DFT results

formula  space group  case  method  remark  result  measured
hexagonal Sr₂Au₂PAs  P-6m2, no. 187  neutral gold vacancy defect (Vac_Au) (next to 3 As), relative to the pure elements, supercell of 24 atoms  r2SCAN  -  defect formation enthalpy ΔHf 0.67 eV  -
monoclinic Ta₃WCu₄Al₄  Cm, no. 8  -  PET-OMat-S (machine-learned potential)  -  formation enthalpy -0.21 eV atom⁻¹  -
Sc4AgZn5  P4/mmm  -  PBEsol  -  mean density of states in a window of roughly ±0.4 eV centred on EF 0.685 states/eV per atom  -
orthorhombic FrNa₂P  Pmmn, no. 59  substitutional carbon on the phosphorus site (C_P), substitution level 1/8  r2SCAN  -  total magnetization of the cell 1.074 μB; max. atomic spin moment ms 0.742 μB  -
cubic Rh₆Al₂B  Fm-3m, no. 225  (111) surface plane, 4.5 Å thick  PBEsol  -  mean density of states in a window of roughly ±0.2 eV centred on EF 1.353 states/eV per atom  -
In5Ga3S8  Cm  -  rev-vdW-DF2  -  CBM effective mass 0.15 m₀  -
Ca2Pt2Sn  Immm  (100) surface, 8.9 Å film  r2SCAN  -  mean nearest-neighbour distance 2.781 Å; film thickness measured between the outermost atomic centers 7.093 Å; minimum distance between any two atoms 2.659 Å  -
orthorhombic Rb₂Li₄SbBi  Pmm2, no. 25  neutral rubidium vacancy defect (Vac_Rb) (site 2 of 2), supercell size: 32 atoms  PBEsol  doubtful  total magnetization of the cell 0.438 μB; max. atomic spin moment ms 0.038 μB  -
trigonal Ba₅Co₅O₁₄  P-3m1, no. 164  substitutional hafnium on the barium site (Hf_Ba) (6-fold site), substitution level 1/5  r2SCAN  -  total magnetization of the cell 9 μB; max. atomic spin moment ms 2.744 μB  -
tetragonal Ba₂ScO₄  I4/mmm, no. 139  -  r2SCAN+rVV10  -  mean density of states in a window of roughly ±0.2 eV centred on EF 1.129 states/eV per atom  -
tetragonal Ti₂Au  I4/mmm, no. 139  (001) surface plane, 11.1 Å thick  vdW-DF-cx  -  workfunction 4.20 eV  -
MgZn3O4  P21/m  neutral O vacancy (next to 2 Mg and 4 Zn), 32-atom cell  PBEsol  -  computed largest eigenvalue gap in the neighborhood of the Fermi level 0.881 eV; computed HOMO-LUMO gap 0.881 eV  Mg0.25Zn0.75O (alloy, wurtzite, P63mc): band gap 3.8 eV (film, 300 K, optical absorption)
Fe3Al2Si3  P-1  Mo substituting for Al (13-fold site), 1 in 8  r2SCAN  doubtful  substitution energy 1.92 eV  -
K2P3  Fmmm  -  HSE06  -  unit-cell parameter a 8.665 Å; b-axis lattice constant 9.394 Å; lattice parameter c 14.38 Å  a = 8.551, b = 9.29, c = 14.148 Å (single crystal, 100 K, single-crystal X-ray diffraction, on the paper's own axes)
monoclinic Mn₂Fe  C2/c, no. 15  (001) surface plane, 3.9 Å thick  PBEsol  -  γ_surf 3.04 J/m2  -
Lu3TeSe2H3  R32  -  PBEsol+D3(BJ)  -  CBM effective mass 0.22 m₀  -
InGa3Se4  Pmm2  -  rVV10  -  computed HOMO-LUMO gap 0.196 eV  -
SrCa₄Mg  -  (110)-oriented slab, thickness t ≈ 8 Å (ordered-cell indices)  PBEsol  -  mean density of states in a window of roughly ±0.2 eV centred on EF 1.260 states/eV per atom  -
ScCoC₂  -  (100)-oriented slab, around 12 angstroms thick, outermost cobalt swapped out for nickel  PBEsol  -  workfunction 3.79 eV  -
tetragonal CsLiHgTe₂  I-4m2, no. 119  substitutional antimony on the mercury site (Sb_Hg), substitution level 1/5  r2SCAN+D3(BJ)  doubtful: it includes the strain energy of another functional's geometry  substitution energy 1.67 eV  -
orthorhombic Zr₃FeN  Cmcm, no. 63  -  PBEsol  -  volume per atom 15.6 Å³ per atom  -
hexagonal Fe₃Sn  P6₃/mmc, no. 194  -  PBEsol  -  density 9.001 g/cm^3; mean nearest-neighbour distance 2.498 Å; unit-cell parameter a 5.355 Å; lattice parameter c 4.253 Å; mean nearest-neighbour (NN) distance of iron for a coordination number of 12 2.641 Å  a = 5.46 Å (hP8)
orthorhombic CdHg₃STe₃  Amm2, no. 38  substitutional arsenic on the sulfur site (As_S), substitution level 1/4  r2SCAN  -  unit-cell parameter a 4.522 Å; b-axis lattice constant 9.024 Å; lattice parameter c 12.89 Å; average of the 4 shortest interatomic distances from the doping site 2.603 Å; volume change per atom -0.013 %  -
monoclinic PbCd₅S₆  Pm, no. 6  neutral cadmium vacancy defect (Vac_Cd) (site 3 of 5), relative to the pure elements, supercell of 24 atoms  r2SCAN+SOC  doubtful: it includes the strain energy of another functional's geometry  defect formation enthalpy ΔHf 3.53 eV  -